First-principles data

face-centered cubic Pt by PBE0 => spin magnetic moment μS on the platinum atom 0.57 μB
Ti3Na2O7 (P21/m) by optB86b-vdW => cell volume per atom 12 Å³ per atom; vs expt.: volume = 12.16 Å³/atom (diffraction)
matlockite-type BaClF by vdW-DF2 => calculated bandgap 5.4 eV
InGdBa2Te5 (Cmc21) by optB88-vdW => calculated minimum direct band gap 0.59 eV
SrTa2O6 (Pnma) by rVV10 => formation energy -3.2 eV atom⁻¹
W2ZrO8 (P213), geometry: r2SCAN by HSE06 => calculated bandgap 5.2 eV; vs expt.: band gap = 4.0 eV (powder)
AuSe (C2/m) by PBE => cell volume per atom 28 Å³ per atom; vs expt.: volume = 23.02 Å³/atom (diffraction)
SrN6 (Fddd) by HSEsol => calculated bandgap 4.9 eV
AuTeI (P21/c) by HSE06, corrected for spin-orbit coupling => formation energy -0.2 eV atom⁻¹
hemimorphite (Zn4Si2O7(OH)2·H2O) by r²SCAN => formation energy -1.9 eV atom⁻¹; vs expt.: formation enthalpy = -3865 kJ/mol for Zn4Si2H4O10 (298.15 K, melt solution calorimetry)
perovskite TiYO3 (Pnma) by r²SCAN => isotropic modulus of rigidity 83.5 GPa, orientation-averaged Young's modulus 219 GPa, orientation-averaged Poisson's ratio 0.312, second-order elastic constant C11 320 GPa, second-order elastic constant C12 152 GPa, second-order elastic constant C13 163 GPa
Cs2Ag2TiS4 (P42/mcm) by HSE06+D3 => formation energy -1.1 eV atom⁻¹
NaB15 (Imma) by r²SCAN0 => calculated minimum direct band gap 1.31 eV
α-SnSe (Pnma), geometry: r2SCAN-rVV10 by G0W0 from PBE => calculated minimum direct band gap 1.34 eV; vs expt.: smallest direct gap = 1.3 eV
powellite (MoCaO4) by HSE06 => formation energy -2.5 eV atom⁻¹; vs expt.: formation enthalpy = -1545 kJ/mol (298.15 K, solution calorimetry and solubility)
antifluorite K2Se (Fm-3m) by optB86b-vdW => formation energy -1.2 eV atom⁻¹; vs expt.: formation enthalpy = -372.6 kJ/mol, or -1.287 eV/atom